According to DFT (r2SCAN), trigonal RuAgF6 (P-31c) has an a-axis lattice constant of 5.177 Å and a unit cell dimension c of 10.13 Å.

According to DFT (r2SCAN), the As_Te defect (site 2 of 2) in monoclinic Cu2CdSnSTe3 (Cm) (1 out of 12) has an a-axis lattice constant of 8.519 Å, a lattice parameter b of 8.580 Å, a unit cell dimension c of 7.308 Å, a mean distance between the dopant and its 4 nearest neighbours of 2.478 Å and a lattice volume change on a per-atom basis of -1.531 %.

According to DFT (r2SCAN), Sr3CaO4 (Pm-3m) has an a-axis lattice constant of 5.082 Å.

At the hybrid DFT (HSE06) level, the O_Se defect in chalcopyrite silver aluminum diselenide (1 out of 16) shows an a-axis lattice constant of 6.026 Å, a unit cell dimension c of 10.80 Å, a mean distance between the dopant and its 4 nearest neighbours of 2.553 Å and a lattice volume change on a per-atom basis of -1.203 %.

At the DFT (r2SCAN) level, the Ge_Sn defect (next to 3 Se and 3 Te) in monoclinic Pb5Sn2Se2Te5 (Cm) (1 out of 6) shows an a-axis lattice constant of 7.792 Å, a lattice parameter b of 4.499 Å and a mean distance between the dopant and its 6 nearest neighbours of 3.088 Å.

According to DFT (r2SCAN), rhombohedral Be3CdZn3S7 (R3m) has an a-axis lattice constant of 3.689 Å and a unit cell dimension c of 64.40 Å.

At the DFT (r2SCAN) level, the Mg_Si defect in orthorhombic platinum monosilicide (Pnma) (1 out of 16) shows an a-axis lattice constant of 5.595 Å, a lattice parameter b of 3.623 Å, a unit cell dimension c of 5.973 Å, a mean distance between the dopant and its 8 nearest neighbours of 2.698 Å and a lattice volume change on a per-atom basis of 0.402 %.

At the DFT (r2SCAN) level, the S_Te defect (site 5 of 6) in a sheet of Bi2SbGaTe6 (1 out of 12) shows an a-axis lattice constant of 4.192 Å, a lattice parameter b of 7.481 Å, a thickness d from the bottommost to the topmost atom of 7.831 Å, a mean distance between the dopant and its 3 nearest neighbours of 2.765 Å and a per-atom area change ΔA/A_0 of -1.108 %.

At the DFT (r2SCAN) level, monoclinic Ga8N7P (Cm) shows an a-axis lattice constant of 10.67 Å, a lattice parameter b of 6.526 Å and a unit cell dimension c of 7.776 Å.

According to DFT (r2SCAN), the Mg_Au defect in rhombohedral Ni2AuSn4 (R-3m) (1 out of 4) has an a-axis lattice constant of 4.249 Å, a unit cell dimension c of 26.71 Å, a mean distance between the dopant and its 8 nearest neighbours of 2.872 Å and a lattice volume change on a per-atom basis of 0.934 %.

According to DFT (r2SCAN), Ni5GaBi (P4/mmm) has an a-axis lattice constant of 3.604 Å and a unit cell dimension c of 7.239 Å.

According to DFT (r2SCAN), orthorhombic HfTa3C4 (Cmmm) has an a-axis lattice constant of 6.365 Å, a lattice parameter b of 9.007 Å and a unit cell dimension c of 3.181 Å.

According to DFT (r2SCAN), the Lu_U defect in cubic UNi4Zn (F-43m) (1 out of 4) has an a-axis lattice constant of 6.785 Å, a mean distance between the dopant and its 16 nearest neighbours of 2.853 Å and a lattice volume change on a per-atom basis of -0.290 %.

At the DFT (r2SCAN) level, monoclinic Ru8Al15Sb (C2) shows an a-axis lattice constant of 12.98 Å, a lattice parameter b of 8.068 Å and a unit cell dimension c of 8.878 Å.

At the DFT (PBEsol) level, tetragonal Al2Rh2Ni3Ag (P-4m2) shows an a-axis lattice constant of 3.981 Å, a unit cell dimension c of 6.422 Å, a theoretical density of 8.872 g/cm3, an average nearest-neighbor distance of 2.515 Å, a mean bond length at the Al site for 12-fold coordination of 2.592 Å and a mean bond length at the Rh site for 12-fold coordination of 2.645 Å.

At the DFT (r2SCAN) level, Ga substituting for In in Ba3In2P4 (C2/c) (1 in 8) shows an a-axis lattice constant of 14.03 Å, a lattice parameter b of 10.88 Å, a unit cell dimension c of 7.103 Å, a mean distance between the dopant and its 4 nearest neighbours of 2.464 Å and a lattice volume change on a per-atom basis of -0.954 %.

In experiments on CuC2N3 (Cmcm), a = 3.563, b = 6.111, c = 15.259 Å (293 K, powder X-ray diffraction, on the paper's own axes). At the r2SCAN+D3(BJ) level, orthorhombic copper(I) dicyanamide (Cmcm) shows an a-axis lattice constant of 3.391 Å, a lattice parameter b of 5.822 Å and a unit cell dimension c of 15.62 Å.

At the DFT (PBEsol) level, monoclinic In2Ga2S3Se3 (C2) shows an a-axis lattice constant of 11.32 Å, a lattice parameter b of 6.536 Å, a unit cell dimension c of 6.962 Å, a theoretical density of 5.393 g/cm3, an average nearest-neighbor distance of 2.484 Å and a β (conventional cell) of 122.9 °.

According to DFT (r2SCAN), orthorhombic Li3RhH4 (Cmcm) has an a-axis lattice constant of 3.748 Å, a lattice parameter b of 8.893 Å and a unit cell dimension c of 8.787 Å.

According to DFT (r2SCAN), monoclinic CdZn3S3Te (Cm) has an a-axis lattice constant of 14.99 Å, a lattice parameter b of 3.987 Å and a unit cell dimension c of 6.950 Å.

Experimentally, HCoO2 (R-3m) has a = 2.849, c = 13.13 Å (heterogenite) and a density of 4.92 g/cm³ (NaHF2 type, X-ray density, X-ray powder diffraction). At the DFT (r2SCAN) level, heterogenite (HCoO2) (R-3m) shows an a-axis lattice constant of 2.848 Å, a unit cell dimension c of 12.92 Å, a theoretical density of 5.049 g/cm3, an average nearest-neighbor distance of 1.374 Å and a minimum distance between any two atoms of 1.199 Å.

At the r2SCAN+D3(BJ) level, Te substituting for I (site 2 of 3) in Zr2I5Cl (Amm2) (20% Te) shows an a-axis lattice constant of 6.625 Å, a lattice parameter b of 12.69 Å, a unit cell dimension c of 7.065 Å, a mean distance between the dopant and its 2 nearest neighbours of 2.782 Å and a lattice volume change on a per-atom basis of -1.476 %.

According to r2SCAN+rVV10, a vanadium substitutional on Sb (3-fold site) in stibnite antimony(III) sulfide (Pnma) (1 out of 16) has an a-axis lattice constant of 11.57 Å, a lattice parameter b of 3.853 Å, a unit cell dimension c of 10.79 Å, a mean distance between the dopant and its 3 nearest neighbours of 2.472 Å and a lattice volume change on a per-atom basis of -2.542 %.

At the hybrid DFT (HSE06) level, monoclinic magnesium metagermanate (C2) shows an a-axis lattice constant of 15.42 Å, a lattice parameter b of 8.955 Å and a unit cell dimension c of 10.01 Å.

According to DFT (r2SCAN), monoclinic TiV5 (C2/m) has an a-axis lattice constant of 9.132 Å, a lattice parameter b of 4.199 Å, a unit cell dimension c of 5.333 Å, a theoretical density of 6.041 g/cm3, an average nearest-neighbor distance of 2.555 Å and a β (conventional cell) of 125.6 °.

At the DFT (r2SCAN) level, HfTi2AlN (Cmcm) shows an a-axis lattice constant of 3.125 Å, a lattice parameter b of 10.78 Å, a unit cell dimension c of 8.756 Å, a theoretical density of 7.096 g/cm3, an average nearest-neighbor distance of 2.255 Å and a minimum distance between any two atoms of 2.091 Å.

At the DFT (PBEsol) level, the Cl_Br defect in cubic Cs2NpBr6 (Fm-3m) (1 out of 24) (remark: not the ground state; doubtful: the cells may be in different spin or electronic states, so their differences needn't come from the stated change) shows an a-axis lattice constant of 10.97 Å and a lattice volume change on a per-atom basis of 0.245 %.

At the DFT (r2SCAN) level, the Ge_As defect in tetragonal Pd7CuAs2 (I4/mmm) (1 out of 6) shows an a-axis lattice constant of 3.984 Å, a unit cell dimension c of 19.73 Å, a mean distance between the dopant and its 8 nearest neighbours of 2.504 Å and a lattice volume change on a per-atom basis of -0.221 %.

At the DFT (PBEsol) level, triclinic V3S5 (P-1) shows an a-axis lattice constant of 5.533 Å, a lattice parameter b of 6.629 Å and a unit cell dimension c of 7.760 Å.

At the DFT (r2SCAN) level, Y2CoNi3Si4 (P-4m2) shows an a-axis lattice constant of 3.932 Å, a unit cell dimension c of 9.475 Å, a theoretical density of 5.954 g/cm3, an average nearest-neighbor distance of 2.447 Å and a mean bond length at the Si site for 4-fold coordination of 2.304 Å.

At the DFT (PBEsol) level, ZrFe6P4 (P-6m2) shows an a-axis lattice constant of 6.383 Å and a unit cell dimension c of 3.464 Å.

At the r2SCAN+rVV10 level, monoclinic SnGeSSe (P2_1/m) shows an a-axis lattice constant of 4.444 Å, a lattice parameter b of 3.898 Å, a unit cell dimension c of 11.21 Å, a theoretical density of 5.171 g/cm3, an average nearest-neighbor distance of 2.522 Å and a β (conventional cell) of 90.66 °.